First-principles data

orthorhombic YTiB4 (yttrium titanium boride) (Pmmm) was studied in r²SCAN, where its volume per atom equals 10.4 Å³/atom.
When Ag3VO4 (C2/c) is measured, the volume is 14.58 Å³/atom (100 K, diffraction). Within GGA-PBEsol, orthorhombic Ag3VO4 (silver orthovanadate) (Imm2) is found to have a volume per atom of 14.2 Å³/atom.
Within PET-OMAD-S (machine-learned potential), monoclinic K2Tl3InBr6 (potassium thallium indium bromide) (C2) (+1.5% biaxial strain parallel to (001)) is found to have a volume per atom of 35.3 Å³/atom.
tetragonal MgCdHg2S4 (magnesium cadmium mercury sulfide) (I-42m) was studied in GGA-PBEsol, where its volume per atom equals 24.4 Å³/atom.
tetragonal RbCl2F (P4/mmm) (uniaxial strain ∥ [100]: -0.5%) was studied in r²SCAN, where its volume per atom equals 26.9 Å³/atom.
vacancy-ordered double perovskite cesium hexabromostannate was studied in r²SCAN, where its volume per atom equals 36.7 Å³/atom.
Within GGA-PBEsol, rhombohedral Y2PdTe (yttrium palladium telluride) (R3m) is found to have a volume per atom of 26.3 Å³/atom.
Within HSE, tetragonal Pb2SrHf2O7 (lead strontium hafnium oxide) (I4/mmm) is found to have a volume per atom of 14.8 Å³/atom.